Simulation summary

Crystal & Space group & System & Method & Theoretical band-gap energy [eV] & experimental value \\
\hline
ordered AlP$_{0.5}$Sb$_{0.5}$ & Pmc2$_1$ & under 6 GPa & DD-RSH-CAM & 1.4 & - \\
AlInSi$_2$S$_6$ & Cm & uniaxial strain ε = -1.2% along [100] & HSE06+D3(BJ) & 1.9 & - \\
ordered HgS$_{0.4}$Se$_{0.6}$ & I$\bar{4}$m2 & - & HISS & 0.3 & - \\
YHOSe & P2$_1$/m & - & GW (G0W0 from r2SCAN) & 3.7 & - \\
strontium metavanadate & C2/m & under biaxial strain of +2.4% in the (010) plane, other dimensions fixed & HSE06 & 4.2 & - \\
InAl$_3$PSb$_3$ & R3m & - & HSE06 & 1.0 & - \\
BaBi$_2$S$_4$ & R$\bar{3}$m & - & mBEEF & 1.4 & - \\
aluminium phosphide & P4$_2$/mnm & (100) plane strained biaxially by +3% & GW (G0W0 from PBE) & 2.2 & unstrained AlP (F-43m): band gap 2.45 eV (300 K, indirect absorption edge) \\
LuGa$_2$AlO$_6$ & R$\bar{3}$ & - & HSE06 & 5.2 & - \\
aluminium niobate & P2/c & under biaxial strain of +2% in the (100) plane, other dimensions fixed & GW (G0W0 from PBEsol) & 4.8 & - \\
MgPb$_2$Sn$_3$Te$_6$ & C2/m & - & PBEsol & 0.4 & - \\
ordered W$_{0.5}$Mo$_{0.5}$C & Pmm2 & - & r2SCAN-L & 0.0 & W0.5Mo0.5C (hexagonal, P-6m2): band gap 0 eV (a metal, no gap) \\